Simulation summary

We ran GGA-PBEsol on K3ClBr2 (P-3m1) (at 1.5 GPa) and found that its volume is 31.0 Å³ per atom.

We ran HISS on Cd2MnO3 (No. 186) (remark: not the ground state) and found that its volume is 15.2 Å³ per atom.

We ran r²SCAN on SrPdNi4 (No. 187) and found that its volume is 15.2 Å³ per atom.

We ran BEEF-vdW on AgCu5 (No. 189) and found that its volume is 13.4 Å³ per atom.

We ran r2SCAN+rVV10+SOC on CaPb4Se5 (No. 87) and found that its volume is 28.3 Å³ per atom.

When NaScBi2O6 (No. 146) (under biaxial strain of -3% in the (0001) plane) is calculated with MACE-MPA-0 (machine-learned potential), the volume is 14.1 Å³ per atom.

When LaAgSi (No. 109) (under biaxial strain of -2.4% in the (001) plane) is calculated with r²SCAN, the volume is 23.1 Å³ per atom.

We ran r²SCAN on Ge4TeSeS4 (No. 1) and found that its volume is 34.4 Å³ per atom.

When KLiBe2P2 (No. 164) is calculated with r²SCAN, the volume is 17.1 Å³ per atom.

We ran HSE03 on CrRh2Sn (No. 139) (uniaxial strain ε = -1% along [110]) and found that its volume is 15.1 Å³ per atom.

We ran GGA-PBEsol on InS (No. 58) (under biaxial strain of -0.5% in the (001) plane) and found that its volume is 22.9 Å³ per atom. In the lab, unstrained InS (Pnnm) shows a volume of 23.29 Å³/atom (diffraction).

When Hf2MoPd (No. 225) is calculated with LDA, the volume is 17.0 Å³ per atom.

When TiMoS3Se (No. 156) (uniaxial strain ε = +0.75% along [11-20]) is calculated with GFN1-xTB (tight binding) (remark: doubtful: it relaxed to a cell whose proportions differ from the given one's by over 8%), the volume is 18.1 Å³ per atom.

We ran PET-OMat-S (machine-learned potential) on Nb6NiPt (No. 200) and found that its volume is 17.1 Å³ per atom.

When TiAlC (P4/nmm) is calculated with GGA-PBEsol, the volume is 12.0 Å³ per atom.

We ran optB86b-vdW on 2H-BaNiO3 (P63/mmc) (-1.5% biaxial strain in the (10-10) plane) and found that its volume is 12.8 Å³ per atom. In the lab, unstrained BaNiO3 (P63/mmc) shows a volume of 13.20 Å³/atom (diffraction).

We ran vdW-DF-C09 on K2NaLiSSe (No. 25) (under biaxial strain of +0.5% in the (100) plane) and found that its volume is 25.0 Å³ per atom.

When Al2Sn2Se3S (No. 42) is calculated with GGA-PBEsol, the volume is 24.8 Å³ per atom.

When WMoSe3Te (No. 156) is calculated with HSE06+D3(BJ), the volume is 19.8 Å³ per atom.

When HgTlCl (No. 129) is calculated with r²SCAN, the volume is 30.4 Å³ per atom.

When Ti8Ni2AgPd (No. 139) is calculated with EAM (force field), the volume is 16.4 Å³ per atom.

We ran MACE-MPA-0 (machine-learned potential) on Al6WO12 (No. 148) (at 4 GPa) and found that its volume is 9.2 Å³ per atom.

When Mn2Ge (No. 194) is calculated with OFR2, the volume is 12.4 Å³ per atom.

When CdHgSe2 (Cm) is calculated with r²SCAN, the volume is 29.2 Å³ per atom.

We ran r²SCAN on RbSrSbCl6 (No. 149) and found that its volume is 35.7 Å³ per atom.

We ran SOGGA11 on YSc2In2N5 (No. 139) and found that its volume is 12.6 Å³ per atom.

We ran r2SCAN+rVV10 on LaCu2Ag3 (No. 191) and found that its volume is 18.7 Å³ per atom.

When Ta2NbSe6H3 (No. 8) is calculated with rev-vdW-DF2, the volume is 17.1 Å³ per atom.

We ran HSE06 on wurtzite AlN (No. 186) and found that its volume is 10.4 Å³ per atom. In the lab, it shows a volume of 10.43 Å³/atom (diffraction).

When MgNiIn (No. 107) is calculated with WC, the volume is 16.5 Å³ per atom.

When Al4Te3SeAt4 (P1) is calculated with rVV10, the volume is 36.7 Å³ per atom.

We ran PET-MAD-S 1.6 (machine-learned potential) on RbAgSe (No. 129) and found that its volume is 28.3 Å³ per atom.